Calculated properties

Calculations on ZrFeCo₂ intermetallic in Fm3̄m, No. 225 with r2SCAN meta-GGA yield an average volume per atom of 14.0 Å3/atom.
Calculations on the cesium cobalt sulfide Cs₃CoS₃ in Cmcm, No. 63 with DFT (PBEsol) yield an average volume per atom of 36.4 Å3/atom.
Calculations on the lanthanum gold germanide LaAuGe in P6₃/mmc, No. 194 with DFT (PBE) yield an average volume per atom of 24.3 Å3/atom. In the lab, LaAuGe (P63mc) shows a volume of 23.45 Å³/atom (diffraction).
Calculations on the cesium gold selenide Cs₃AuSe₂ in R3̄c, No. 167 with DFT (PBE) yield an average volume per atom of 46.0 Å3/atom.
With r2SCAN meta-GGA, we obtain for Ti₃Pt intermetallic in Pm3̄m, No. 221 an average volume per atom of 16.1 Å3/atom. As measured, Ti3Pt (Pm-3n) has a volume of 15.91 Å³/atom (diffraction).
With r2SCAN meta-GGA, we obtain for U₂Be intermetallic in P6/mmm, No. 191 an average volume per atom of 15.8 Å3/atom.
With r2SCAN meta-GGA, we obtain for the hafnium titanium oxide HfTiO₂ in P6̄, No. 174 an average volume per atom of 11.5 Å3/atom.
Calculations on Lu₂B₃C₅ in Amm2, No. 38 with r2SCAN meta-GGA yield an average volume per atom of 9.5 Å3/atom.